First-principles data

lutetium hafnate [C2/m, #12] by r2SCAN meta-GGA → ΔHf -3.72 eV per atom
Ti3NbN4 [Cmmm] by r2SCAN meta-GGA → ΔHf -1.74 eV per atom
copper selenate [P-1, #2] by r2SCAN+U+rVV10 → ΔHf -0.75 eV per atom; vs experiment: CuSeO4 (phase not stated): formation enthalpy = -114.36 kcal/mol (298 K)
Bi2Sb2Te7 [R-3m, #166] by r2SCAN+D4 → ΔHf -0.13 eV per atom
HfNi [Pnma, #62] by r2SCAN meta-GGA → ΔHf -0.49 eV per atom; vs experiment: HfNi (Cmcm): formation enthalpy = -96.7 kJ/mol (by direct synthesis calorimetry)
Cd2TiS4 [I-42m, #121] by HSE06+D3 → ΔHf -0.89 eV per atom
NaLi2Sc5Co4 [P4/mmm, #123] by r2SCAN meta-GGA → ΔHf -0.18 eV per atom
MgNb7V7AsO32 [P1, #1] by r2SCAN+U → ΔHf -2.70 eV per atom
Y15Al4N12 [P6_3/m, #176] by r2SCAN meta-GGA → ΔHf -1.57 eV per atom
RbPt2Zn3 [Cmcm] by r2SCAN meta-GGA → ΔHf -0.47 eV per atom
Cu16CdGa15Se16S15At [P1, #1] by DFT (PBEsol) → ΔHf -0.49 eV per atom
Zn2Ta2NF11 [I4/mmm, #139] by HSE06 hybrid DFT → ΔHf -2.84 eV per atom
Ac3BSe6 [Cmc2_1, #36] by r2SCAN meta-GGA → ΔHf -1.75 eV per atom
BaSrSn [Pnma, #62] by DFT (PBEsol) → ΔHf -0.67 eV per atom
Sc4Hf3N8 [R-3m, #166] by r2SCAN meta-GGA → ΔHf -1.91 eV per atom
V8Si3Te7 [Amm2, #38] by DFT (PBEsol) → ΔHf -0.42 eV per atom
Tb4TaAl12 [Im-3m, #229] by r2SCAN meta-GGA → ΔHf -0.40 eV per atom
AlGeTe [R-3m] by vdW-DF3-opt2 → ΔHf -0.26 eV per atom
MnSiTe3 [P-31c, #163] by r2SCAN meta-GGA → ΔHf -0.19 eV per atom
LaAl4C3N [C2/m, #12] by r2SCAN meta-GGA → ΔHf -0.61 eV per atom
ordered IrSn1.5Ge0.5 [R3m, #160] by r2SCAN meta-GGA → ΔHf -0.24 eV per atom
Sm6Ni16Si7 [Fm-3m, #225] by r2SCAN meta-GGA → ΔHf -0.59 eV per atom
Ca3PbSe3S [Pm-3m, #221] by r2SCAN+rVV10 → ΔHf -1.92 eV per atom
Ta3Pt [Pm-3n, #223] by r2SCAN meta-GGA → ΔHf -0.46 eV per atom
Mg15TiV4O20 [P-1, #2] by r2SCAN+U → ΔHf -2.83 eV per atom
Bi2SbO6 [C2/c, #15] by HSE06 hybrid DFT → ΔHf -1.19 eV per atom
neodymium pyrogermanate [Fd-3m, #227] by r2SCAN meta-GGA → ΔHf -2.70 eV per atom
La2LuThN4 [P2/m, #10] by r2SCAN meta-GGA → ΔHf -1.70 eV per atom
La2Hf [I4/mmm] by r2SCAN+rVV10 → ΔHf 0.20 eV per atom
Ni8CdZn2Si13 [F-43m] by r2SCAN meta-GGA → ΔHf -0.30 eV per atom
CoPt [I4_1/amd, #141] by r2SCAN meta-GGA → ΔHf -0.10 eV per atom; vs experiment: CoPt (P4/mmm): formation enthalpy = -26.8 kJ/mol (ordered)
Rh3Cu2Al4 [I4/mmm] by revTPSS → ΔHf -0.79 eV per atom